Calculations on Ag₂Ba₃Mg [P4/mmm] (on the lattice of Ca3MgAg2) with DFT-r2SCAN yield a mean nearest-neighbour distance of 3.247 Å and an average first-shell bond length around the Ba site of 3.409 Å.
With DFT-HSE06, we obtain for As₄AuZr₂ [P-4m2] (on the lattice of Zr2CuAs4) a calculated bandgap of 0.0 eV.
Calculations on Bi2Se3 [P21/m] with DFT-PBEsol (remark: without LO-TO splitting) yield a highest optical phonon frequency at Γ of 172 cm^-1. In experiments on Bi2Se3 (R-3m), the highest zone-centre phonon is 177.7 cm⁻¹ (4 K, Raman scattering).
With SCAN, we obtain for GaInN₄Sc₂ [P2/m] (remark: doubtful: it includes the strain energy of another functional's geometry) an E_f of -1.1 eV atom⁻¹.
Calculations on OPbS [P2₁2₁2] with DFT-PBEsol yield an E_f of -0.5 eV atom⁻¹.
Calculations on ordered Hf₀.₅Zr₀.₅N [P6₃/mmc] with DFT-r2SCAN (remark: doubtful) yield an electrical resistivity at 300 K of 38 uOhm cm.
Calculations on Nb₂Si₆Ta [C222] with DFT-PBEsol yield a volume of 14 Å³ per atom.
Calculations on Cu₂PdSn₄ [R-3m] with DFT-PBEsol yield a volume of 20 Å³ per atom.